| crystal | space group | system | theory | result | lab value |
|---|---|---|---|---|---|
| wurtzite InAs | P63mc | at 1 GPa | HSE06 | calculated band gap 0.29 eV | InAs (wurtzite, P63mc): band gap 0.48 eV (nanostructure, 10 K, polarized photocurrent spectroscopy) |
| trigonal Sn3S2Se4 | P3m1, trigonal | under uniaxial strain of -0.75% in the [1-100] direction | r2SCAN+D3(BJ) | lattice constant a 3.751 Å; lattice constant c 18.42 Å; density 5.418 g/cm³; mean distance to the nearest neighbour 2.645 Å; shortest distance from Sn to its first shell of neighbours 2.595 Å; longest distance from Sn to its first shell of neighbours 2.699 Å | - |